First-principles data

r²SCAN+D4 run on tetradymite Bi₂Te₂S finished: average volume per atom = 32.3 Å3/atom [measured: volume = 32.29 Å³/atom (diffraction)]
r²SCAN+rVV10 run on trigonal Ge₃W₄Te₈I₆ (P312) finished: average volume per atom = 31.0 Å3/atom
r²SCAN+U run on monoclinic Ag₃Cu₈AuO₆ (C2/m) finished: average volume per atom = 14.5 Å3/atom
r²SCANh run on monoclinic Cs₂RbHf₃Ge₃SbO₁₆ (Cm) finished: average volume per atom = 20.9 Å3/atom
r²SCAN run on tetragonal Hf₂Pt₂InSb (I-42d) finished: average volume per atom = 21.3 Å3/atom
r²SCAN run on orthorhombic FeAsP (Pmn2₁) finished: average volume per atom = 13.8 Å3/atom
r²SCANh run on triclinic TlScTi₇O₁₆ (P1) finished: average volume per atom = 15.4 Å3/atom
r²SCAN run on monoclinic HgGaF₅ (C2/c) finished: average volume per atom = 13.9 Å3/atom
r²SCAN run on rhombohedral AgBiP₂Se₆ (R3) finished: average volume per atom = 27.2 Å3/atom [measured: AgBiP2Se6 (R-3): volume = 25.30 Å³/atom (293 K, diffraction)]
r²SCAN+D4 run on rhombohedral AsP (R3m) finished: average volume per atom = 19.0 Å3/atom
r²SCAN run on Bi2O(SeO4)2 (P-1) finished: average volume per atom = 14.8 Å3/atom
HSE06 run on RbInTe2 (I4/mcm) finished: average volume per atom = 37.8 Å3/atom
r²SCAN run on Zr2TiIr3Bi3 (I-4m2) finished: average volume per atom = 21.7 Å3/atom
r²SCAN+U run on monoclinic ErBiV₂W₂O₁₂ (P2₁) finished: average volume per atom = 11.8 Å3/atom
r²SCAN run on monoclinic Ga₄As₂O₁₁ (P2₁/c) finished: average volume per atom = 12.5 Å3/atom
r²SCAN run on AuGe (Pmma), no spin finished: average volume per atom = 20.5 Å3/atom